Q: What does r²SCAN+SOC give for the (10-10) surface of HfPo (P63/mmc) (9.6 Å film)?
A: The DOS near E<sub>F</sub> (about ±0.2 eV) is 0.725 states/eV per atom.

Q: What does r2SCAN give for a neutral missing Mg atom (V<sub>Mg</sub>) in Ni<sub>2</sub>MgCa<sub>2</sub> (P4/mbm, tetragonal) (30-atom cell, from the pure elements)?
A: The energy of formation is 1.18 eV.

Q: What does HISS give for ZnCd<sub>3</sub>S<sub>3</sub>Te (Cm, monoclinic) (remark: doubtful)?
A: The directionally averaged hole effective mass (harmonic mean) is 0.401 m₀.

Task: estimate the r2SCAN result for a neutral missing N atom (V<sub>N</sub>) (site 8 of 8) in Al<sub>2</sub>Ga<sub>3</sub>In<sub>3</sub>N<sub>8</sub> (Pm, monoclinic) (32-atom cell).
Answer: mean outward relaxation of the nearest neighbours around the defect 0.020 Å and largest atomic shift in the host crystal 0.377 Å

Task: estimate the RPA@r²SCAN result for VTi<sub>3</sub>B<sub>4</sub> (Cm, monoclinic).
Answer: formation energy from the elements -0.84 eV atom⁻¹

Task: estimate the PBEsol result for TiCdBaSe<sub>4</sub> (P2<sub>1</sub>/m, monoclinic) (remark: doubtful).
Answer: conduction-band effective mass 1.55 m₀

Task: estimate the r²SCAN+D3(BJ)-ATM+SOC result for Zn<sub>6</sub>NbTa (Pmm2, orthorhombic) (remark: doubtful: it includes the strain energy of another functional's geometry).
Answer: excess enthalpy over a mechanical mixture of P-6m2 TaZn<sub>3</sub> and P-6m2 NbZn<sub>3</sub> 1.652 meV/atom

Task: estimate the HSE06 result for the neutral Sc self-interstitial (Sc<sub>i</sub>) in Sc<sub>3</sub>Y<sub>3</sub>MgSe<sub>8</sub> (R-3m, rhombohedral) (30-atom cell).
Answer: DOS near E<sub>F</sub> (about ±0.4 eV) 0.369 states/eV per atom

Task: estimate the PBEsol result for a neutral missing Cd atom (V<sub>Cd</sub>) in CdPd (P4/mmm, tetragonal) (32-atom cell, Pd-rich).
Answer: energy of formation 1.16 eV

Task: estimate the PBEsol result for Y3Cu2Au (P4/mmm).
Answer: c<sub>44</sub> 38.54 GPa

Task: estimate the PBEsol result for Ti2V2C3N (R-3m).
Answer: c<sub>33</sub> 546.7 GPa, c<sub>44</sub> 233.1 GPa, Voigt-Reuss-Hill Poisson ratio ν<sub>VRH</sub> 0.218, longitudinal acoustic velocity (polycrystalline average) 10.23 km/s, isotropic aggregate V<sub>S</sub> 6.141 km/s and θ<sub>D</sub> from elastic constants 967.4 K
As measured, Ti2V2C3N (alloy, Fm-3m) has a Poisson's ratio of 0.2 (sound velocity).

Q: What does r2SCAN give for a neutral missing Sn atom (V<sub>Sn</sub>) in BiSnBa<sub>2</sub>O<sub>6</sub> (Fm-3m, cubic) (40-atom cell)?
A: The DOS near E<sub>F</sub> (about ±0.4 eV) is 0.032 states/eV per atom.

Task: estimate the HSEsol result for the (001) surface of HfPd8Al2 (Immm) (18.2 Å film).
Answer: vacuum work function 4.77 eV

Task: estimate the PBEsol result for SnZrHf (P4/nmm, tetragonal).
Answer: volume per atom 22.0 A^3/atom

Q: What does HSE06 give for Ga-site Si (Si<sub>Ga</sub>) (next to 2 As and 2 P) in Ga<sub>5</sub>P<sub>2</sub>As<sub>2</sub>Sb (C2, monoclinic) (1 in 15) (remark: doubtful: it includes the strain energy of another functional's geometry)?
A: The substitution energy E<sub>sub</sub> is 2.01 eV.

Task: estimate the GAM result for Ba-site Lu (Lu<sub>Ba</sub>) in NiAs-type BaO (P6<sub>3</sub>/mmc, hexagonal) (4.17% Lu) (remark: doubtful).
Answer: net magnetic moment of the simulation cell (spin only) 0.249 μB and maximum local spin moment 0.004 μB

Q: What does SevenNet-0 (machine-learned potential) give for Zr<sub>4</sub>AsSe<sub>2</sub>S<sub>3</sub> (C2/m, monoclinic)?
A: The formation energy from the elements is -1.40 eV atom⁻¹.

Task: estimate the SOGGA result for a (100) slab of BiInMg<sub>2</sub> (Pmmn, orthorhombic) (10.5 Å film).
Answer: vacuum work function 3.67 eV

Task: estimate the LDA result for a (100) slab of TiCs<sub>2</sub>ClBr<sub>5</sub> (I4mm, tetragonal) (14.9 Å film) (remark: doubtful: it includes the strain energy of another functional's geometry).
Answer: specific surface energy 0.14 J m-2

Q: What does PBEsol give for the (11-20) surface of YIr2O6 (P-31m) (5.2 Å film) (remark: not the ground state; doubtful)?
A: The vacuum work function is 5.57 eV.

Q: What does r2SCAN give for Sn substituting for Ga in Sc4Rh2PtGa (R-3m) (1 in 4)?
A: The unit-cell parameter a is 4.627 Å, the unit cell dimension c is 22.82 Å, the average distance from the dopant site to its 8 nearest neighbors is 2.926 Å and the ΔV/V (per-atom volumes) is 1.310 %.

Q: What does LDA give for S-site Sn (Sn<sub>S</sub>) in 2H beta-CuCNS (1 in 8) (remark: doubtful)?
A: The net magnetic moment of the simulation cell (spin only) is 0.033 μB.

Task: estimate the HSE12 result for La3Zn8GaIn3 (P1) (far pair).
Answer: DOS near E<sub>F</sub> (about ±0.4 eV) 0.309 states/eV per atom

Task: estimate the BEEF-vdW result for MnIn (P4/mmm).
Answer: DOS near E<sub>F</sub> (about ±0.4 eV) 0.752 states/eV per atom, spin polarization near the Fermi level -42.35 % and maximum local spin moment 3.405 μB